{"compound": "Nb2Ru2CN3", "space_group": "P2/m", "method": "DFT (PBEsol)", "atomic volume [Å3/atom]": 10.1}
{"compound": "RbICl2", "space_group": "R-3m", "method": "DFT (PBEsol)", "atomic volume [Å3/atom]": 32.5}
{"compound": "LuScZnIn", "space_group": "I4/mmm", "system": "-3% biaxial strain in the (110) plane", "method": "SG4", "atomic volume [Å3/atom]": 20.6}
{"compound": "ScTiP2", "space_group": "R-3m", "method": "hybrid DFT (HSE06)", "atomic volume [Å3/atom]": 16.7}
{"compound": "Ga2O3", "space_group": "R3m", "method": "MACE-MPA-0 (machine-learned potential)", "atomic volume [Å3/atom]": 10.6, "experimental value": "Ga2O3 (C2/m): volume 10.44 Å³/atom (273 K, diffraction)"}
{"compound": "La2CSe", "space_group": "P63/mmc", "method": "hybrid DFT (HSE06)", "atomic volume [Å3/atom]": 24.9}
{"compound": "MnCoNi4", "space_group": "Pmm2", "method": "PET-OMat-S (machine-learned potential)", "atomic volume [Å3/atom]": 11.1}
{"compound": "Al2O3", "space_group": "R3m", "system": "+3% biaxial strain in the (0001) plane", "method": "PET-MAD-S 1.6 (machine-learned potential)", "atomic volume [Å3/atom]": 9.5, "experimental value": "unstrained Al2O3 (R-3c): volume 8.53 Å³/atom (diffraction)"}
{"compound": "InGa3P2Sb2", "space_group": "P-4m2", "method": "mBEEF", "atomic volume [Å3/atom]": 25.9}
{"compound": "Fr2CsI3Cl6", "space_group": "C2/m", "method": "r²SCAN+D4", "atomic volume [Å3/atom]": 36.2}
{"compound": "CaHfO3", "space_group": "R-3c", "method": "vdW-DF-cx", "atomic volume [Å3/atom]": 12.9}
{"compound": "OsPd5", "space_group": "Cmmm", "method": "MACE-MPA-0 (machine-learned potential)", "atomic volume [Å3/atom]": 15.1}
{"compound": "KYLuF7", "space_group": "Amm2", "method": "SevenNet-0 (machine-learned potential)", "atomic volume [Å3/atom]": 17.0}
{"compound": "MnP-type NiSi", "space_group": "Pnma", "method": "GFN1-xTB (tight binding)", "remark": "doubtful: it relaxed to a cell whose proportions differ from the given one's by over 8%", "atomic volume [Å3/atom]": 13.9, "experimental value": "volume 12.09 Å³/atom (diffraction)"}
{"compound": "Zr3Pd4Sb4", "space_group": "I-42m", "method": "rev-vdW-DF2", "atomic volume [Å3/atom]": 23.4}
{"compound": "GaAlAsSb", "space_group": "P3m1", "system": "at 4 gigapascals", "method": "DFT (LDA)", "atomic volume [Å3/atom]": 23.7}
{"compound": "AgLi2LaP2", "space_group": "P-3m1", "system": "-3% uniaxial strain along [0001]", "method": "DFT (PBEsol)", "atomic volume [Å3/atom]": 17.1}
{"compound": "W2MoAl", "space_group": "Ama2", "method": "r²SCAN+SOC", "atomic volume [Å3/atom]": 15.3}
{"compound": "3C-GeC", "method": "optB86b-vdW", "atomic volume [Å3/atom]": 12.1}
{"compound": "BaCu4Sb2", "space_group": "Cmmm", "method": "MS-PBEl", "atomic volume [Å3/atom]": 21.0}
{"compound": "Na6Ga2As3P", "space_group": "Cm", "method": "PET-OMat-S (machine-learned potential)", "atomic volume [Å3/atom]": 24.9}
{"compound": "B3N2P", "space_group": "Imm2", "system": "+1.2% biaxial strain in the (100) plane", "method": "BLYP", "atomic volume [Å3/atom]": 8.3}
{"compound": "BeAg2GeTe3Se", "space_group": "P1", "method": "PET-OMAD-S (machine-learned potential)", "atomic volume [Å3/atom]": 26.5}
{"compound": "Mg2SnSiN4", "space_group": "I-42m", "method": "DFT (PBEsol)", "atomic volume [Å3/atom]": 12.1}
{"compound": "YAlF6", "space_group": "Fm-3m", "system": "-1.5% biaxial strain in the (001) plane", "method": "hybrid DFT (HSE06)", "atomic volume [Å3/atom]": 15.3}
{"compound": "CoCuW2P4", "space_group": "P-3m1", "method": "r²SCAN+rVV10", "atomic volume [Å3/atom]": 13.6}
{"compound": "GaBNP", "space_group": "P3m1", "system": "-1.5% (10-10) biaxial strain", "method": "rev-vdW-DF2", "atomic volume [Å3/atom]": 11.6}
{"compound": "Ga2AlP3", "space_group": "C222", "method": "GFN1-xTB (tight binding)", "atomic volume [Å3/atom]": 22.1}
{"compound": "AlTaO4", "space_group": "F-43m", "method": "hybrid DFT (HSE06)", "atomic volume [Å3/atom]": 23.6, "experimental value": "AlTaO4 (C2/m): volume 11.73 Å³/atom (diffraction)"}
{"compound": "NaPtPS4", "space_group": "I4/mcm", "method": "hybrid DFT (HSE06)", "atomic volume [Å3/atom]": 24.5}
{"compound": "RuIr4", "space_group": "R-3m", "method": "DFT (PBEsol)", "atomic volume [Å3/atom]": 13.9}
{"compound": "MgCdZn2O4", "space_group": "R3m", "method": "r²SCAN+D3(BJ)", "atomic volume [Å3/atom]": 12.7}